First-principles data

PBE0@PBE predicts that trigonal Mg1 O3 Zn2 [P3m1] has a computed electronic band gap of 3.62 eV. Experiment gives Mg1 O3 Zn2 (alloy, P63mc) a band gap of 3.99 eV (film, optical transmission). rev-vdW-DF2 gives HfPtSe4 [C2/m] (-1.5% biaxial strain in the (100) plane, other dimensions held) a N(E) within ~0.2 eV of EF of 0.163 states/eV per atom, an energy relative to the unstrained structure of 4.304 meV per atom and an average in-plane stress (tensile positive) of -1.887 GPa. HSE06@PBE predicts that AgAl5Se8 [F-43m] (-4.5% biaxial strain in the (001) plane, other dimensions held) has a computed direct band gap of 1.690 eV. optB88-vdW predicts that trigonal Cd1 Pb1 Te2 [P3m1] has a hole conductivity effective mass (directional harmonic mean) of 0.685 m_0.